Calculated properties

NiAgCu2 (P2), +3% biaxial strain in the (001) plane; GGA-PBEsol; lattice parameter along the a axis 4.586 Å; b-axis length 5.439 Å; cell parameter along the c axis 4.396 Å; ρ_calc 9.437 g cm⁻³; mean nearest-neighbor separation 2.575 Å; shortest bond length from Cu to its first coordination sphere 2.557 Å
InSn (Cmme, #67), pressure: 1 GPa; GGA-PBE; volume 27.3 A^3/atom
Al₃BiO₆ (Pm, #6); LDA; theoretical bandgap 1.02 eV
BiMgSbSe₄ (C2/m, #12); MACE-MPA-0+D3(BJ) (machine-learned potential); heat of formation -0.64 eV atom⁻¹
WMo (R3), -1.2% biaxial strain in the (10-10) plane; r²SCAN; cell parameter along the c axis 8.634 Å; ρ_calc 14.62 g cm⁻³; mean nearest-neighbor separation 2.581 Å; shortest bond length from W to its first coordination sphere 2.508 Å; d_max from W to its first coordination shell 3.122 Å; lattice strain perpendicular to the (101̄0) planes 1.254 %
3C-CSi, +0.75% [110] uniaxial strain; HSE; theoretical bandgap 2.27 eV [expt.: unstrained CSi (β (cubic, diamond-type), F-43m): band gap = 2.2 eV]
GeSb₂Te₄, 2D sheet; WC; electron affinity (EA) 4.10 eV
In6S7 (P21/m), at 6 GPa; GGA-PBEsol; volume 20.4 A^3/atom [expt.: In6S7 (P21/m) at ambient pressure: volume = 22.86 Å³/atom (diffraction)]
C₆GeSi₇ (Imm2, #44), -0.8% [001] uniaxial strain; GGA-PBE; d_max from C to its first coordination shell 2.000 Å; ⟨ε⊥⟩ 0.244 %
GeN₂Sn (Ima2, #46), sheared by +1.2% between the [001] and [100] axes; GGA-PBEsol; mean nearest-neighbor separation 1.954 Å; shortest bond length from N to its first coordination sphere 1.831 Å; d_max from N to its first coordination shell 1.903 Å
Ba₂O₆SnZr (P4/mmm, #123), -1.5% [001] uniaxial strain; rigid-ion Morse (force field); volume 14.3 A^3/atom
Hf₂MoO₈Zr (Amm2, #38); TPSS (remark: doubtful: it includes the strain energy of another functional's geometry); heat of formation -3.06 eV atom⁻¹
F₅Li₂Na₃ (R3̄m, #166); SevenNet-l3i5 (machine-learned potential); volume 11.1 A^3/atom
clinopyroxene MgGeO3 (C2/c), +1.5% uniaxial strain along [001]; rigid-ion Morse (force field); elastic strain energy -0.801 meV atom⁻¹; applied uniaxial stress (σ > 0 for tension) -2.211 GPa
SiSn (Imm2, #44); r²SCAN; Debye temperature ΘD from the average sound velocity 329.3 K
ReS₄V, 2D sheet, uniaxial ε = +4.5% along the shortest lattice translation; HSE; electron affinity (EA) 4.75 eV